First-principles data

crystal	space group	case	method	result	lab value
ThOI$_{2}$	#160	-	revM11	calculated bandgap 7.45 eV	-
Sb2Te3	R-3c	-2% uniaxial strain along [1-100]	r2SCAN meta-GGA	mean atomic volume 39.1 Å³ per atom	unstrained Sb2Te3 (R-3m): volume = 31.24 Å³/atom (diffraction)
C$_{4}$H$_{8}$N$_{3}$O$_{4}$As	#1	at 1 GPa	PET-MAD-S 1.6+D3(BJ) (machine-learned potential)	mean atomic volume 9.1 Å³ per atom	-
intermetallic TaNb$_{2}$W$_{4}$Ru	#166	-	HSE06 hybrid DFT	calculated bandgap 0.00 eV	-
copper tin tungsten selenide Cu$_{6}$SnWSe$_{8}$	#216	-	r2SCAN meta-GGA	electron effective mass 0.10 m₀	-
C$_{10}$H$_{6}$Te$_{2}$	#2	-	r2SCAN+D3(BJ)-ATM	formation energy 0.13 eV atom⁻¹	-
Pb$_{7}$SSe$_{5}$Te	#160	under uniaxial strain of +1.5% in the [0001] direction	HSE06 hybrid DFT	calculated bandgap 0.74 eV	-
Sn$_{5}$Ge$_{10}$C	#156	-	GGA-PBEsol	DOS near E$_{F}$ (about ±0.4 eV) 0.175 states/eV per atom	-
Pb$_{3}$Sn$_{3}$C$_{4}$Ge$_{2}$	#25	under uniaxial strain of -1% in the [100] direction	GGA-PBEsol	DOS near E$_{F}$ (about ±0.4 eV) 0.189 states/eV per atom; strain energy E$_{s}$ 0.888 meV atom⁻¹; stress along the uniaxial loading direction (positive for tension) -1.172 GPa	-
SrCdF4	Cmcm	-	GGA-PBEsol	calculated bandgap 3.57 eV	-
Mo$_{3}$WSe$_{3}$Te$_{5}$	#156	+1.5% (0001) biaxial strain	HSE03	calculated direct gap E$_{g}$,dir 0.866 eV	-
Ti2Co3Al	P4/mmm	-2.25% biaxial strain in the (001) plane	TM	calculated bandgap 0.00 eV	-